Computed values

We ran r²SCAN on Pb₂Lu in I4/mmm and found that its atomic volume is 27.9 A^3/atom. In the lab, it shows a volume of 30.03 Å³/atom (diffraction).
When Tl3Y2ScS6 in C2/m is calculated with r2SCAN+rVV10, the atomic volume is 24.8 A^3/atom.
We ran r2SCAN+U on CuAg₇F₁₂ in P1̄ and found that its atomic volume is 14.1 A^3/atom.
When KNiSO₄F in Pna2₁ is calculated with r2SCAN+U, the atomic volume is 13.8 A^3/atom. Experimentally, it has a volume of 13.74 Å³/atom (295 K, diffraction).